{"compound": "Ga2 O7 Si2", "space_group": "C2/m", "method": "HSE06", "calculated smallest direct gap [eV]": 5.733}
{"compound": "ordered In0.75Ga0.25Se", "space_group": "Cmcm", "system": "constrained to the In3GaTe4 lattice", "method": "HISS", "calculated smallest direct gap [eV]": 1.661}
{"compound": "CaSrBiAsO6", "space_group": "R3", "method": "M11-L", "calculated smallest direct gap [eV]": 3.256}
{"compound": "CsAlSeS", "space_group": "Ama2", "system": "+1% uniaxial strain along [001], other dimensions held", "method": "MS2", "calculated smallest direct gap [eV]": 3.643}
{"compound": "Sc2In3AlN6", "space_group": "Cmmm", "system": "on the lattice of Sc2Ga3AlN6", "method": "LDA", "calculated smallest direct gap [eV]": 2.472}
{"compound": "H6 La1 Na1 Ru1", "space_group": "F-43m", "system": "under +6.75% shear between [001] and [110]", "method": "HSE06", "calculated smallest direct gap [eV]": 3.854}
{"compound": "Ag2 Cs2 S4 Th1", "space_group": "C2/m", "method": "HSEsol", "calculated smallest direct gap [eV]": 2.316}
{"compound": "Hf1 O8 Si1 Sn2", "space_group": "C2/m", "method": "HSE06", "calculated smallest direct gap [eV]": 4.269}
{"compound": "ordered AlP0.5As0.375Sb0.125", "space_group": "P3m1", "method": "HSE06", "calculated smallest direct gap [eV]": 1.193}
{"compound": "Pb5CdS5Se", "space_group": "P3m1", "system": "-1% uniaxial strain along [0001]", "method": "HSE06", "calculated smallest direct gap [eV]": 0.942, "energy relative to the unstrained cell [meV/atom]": 0.462, "uniaxial stress, positive in tension [GPa]": -0.571}
{"compound": "Al1 As2 B4 P3", "space_group": "R3m", "system": "pressurized to 1.5 GPa", "method": "revPBE0", "calculated smallest direct gap [eV]": 3.188}
{"compound": "ordered Ga0.25Al0.75N", "space_group": "P-4m2", "system": "under biaxial strain of -3.6% in the (001) plane, other dimensions fixed", "lab value": "Ga0.25Al0.75N (alloy, P63mc): band gap = 5.2 eV (film, doped, 295 K, photoluminescence)", "method": "HSE06", "calculated smallest direct gap [eV]": 4.745}
{"compound": "Br4 Hg1 In1 Sn1 Tl1", "space_group": "Cm", "method": "HSEsol", "calculated smallest direct gap [eV]": 1.983, "hole mass (harmonic mean over directions) [m_e]": 0.455}
{"compound": "As7 Ga3 In4", "space_group": "R3m", "method": "HSE06", "calculated smallest direct gap [eV]": 0.442}
{"compound": "NaGaH4", "space_group": "Cmcm", "method": "LDA", "calculated smallest direct gap [eV]": 4.778}
{"compound": "MgGe2Zn4O7", "space_group": "R3m", "method": "HSE06", "calculated smallest direct gap [eV]": 1.405}
{"compound": "Mo3 S4 Se1 Te1", "space_group": "Cm", "method": "HSE06+D3(BJ)", "calculated smallest direct gap [eV]": 1.982}
{"compound": "Cd1 Pb4 S1 Te4", "space_group": "R3m", "method": "HSE06", "calculated smallest direct gap [eV]": 1.009}
{"compound": "As2 Be1 Cs2 K2", "space_group": "R-3m", "method": "PBEsol", "calculated smallest direct gap [eV]": 0.948}
{"compound": "silver tetrachlorogallate (AgGaCl4)", "space_group": "I-4", "method": "BEEF-vdW", "remark": "doubtful: it relaxed to a cell whose proportions differ from the given one's by over 8%", "calculated smallest direct gap [eV]": 3.380}
{"compound": "Mg2 O4 Zr1", "space_group": "C2/m", "method": "PBEsol+U", "calculated smallest direct gap [eV]": 3.874}
{"compound": "Au2 Mg1 O4", "space_group": "I41/a", "method": "WC", "calculated smallest direct gap [eV]": 1.557}
{"compound": "Fr1 Se2 Y1", "space_group": "R-3m", "system": "[11-20] axis strained uniaxially by +0.8%", "method": "mBEEF", "calculated smallest direct gap [eV]": 2.996}
{"compound": "Au1 Mg1 Rb1 Se2", "space_group": "P2/c", "method": "DD-RSH-CAM", "calculated smallest direct gap [eV]": 3.878}